BaScCuS3 in Cmcm / B3PW91 / calculated bandgap: 2.2 eV; vs measured: band gap 2.06 eV (powder, diffuse reflection spectroscopy)
ω-Fe in P6/mmm / HSE03 / calculated bandgap: 0.0 eV; vs measured: Fe (Im-3m): band gap 0 eV (a metal, no gap)
KMgCuSe2 in P2/c / r2SCAN meta-GGA / calculated bandgap: 2.6 eV
TiMo2N in P4/nmm / HISS / calculated bandgap: 0.0 eV
WTe3Se8 in R-3m, under 3 GPa pressure / HISS / calculated bandgap: 0.0 eV
AgMnO2 in C2/m, -1% biaxial strain in the (100) plane / TPSS (remark: not the ground state) / calculated bandgap: 0.0 eV; vs measured: unstrained AgMnO2 (C2/m): band gap 1.43 eV (powder, indirect optical transition)
Ba3Lu4O9 in R3 / HSEsol / calculated bandgap: 4.9 eV; vs measured: band gap 5.64 eV (powder, diffuse reflectance)
BaGa2O4 in Fd-3m / r2SCAN+D4 / calculated bandgap: 2.1 eV
Mg2Cd2HgTe5 in Imm2, biaxially strained by +0.8% in the (100) plane / HSE06 hybrid DFT / calculated bandgap: 1.7 eV
NiAgZn5 in P4/mmm / HSE06 hybrid DFT / calculated bandgap: 0.0 eV
PdNi5 in Cmmm / HSEsol (remark: doubtful: the cell isn't fully relaxed) / calculated bandgap: 0.0 eV
Li2AgAsS4 in I-42m, biaxially strained by +1.5% in the (100) plane / optB88-vdW / calculated bandgap: 1.4 eV
hexagonal ZrO, +0.8% strain applied along the [1-100] axis / LAK / calculated bandgap: 0.0 eV
PdIn2 in I4/mcm, +0.8% biaxial strain in the (100) plane / DFT-LDA / calculated bandgap: 0.0 eV
AgCr4NiTe8 in F-43m / HSE12 (remark: doubtful) / calculated bandgap: 0.0 eV
BaMgZnGa2 in I-4m2, +1% strain applied along the [110] axis / DFT (PBEsol) / calculated bandgap: 0.0 eV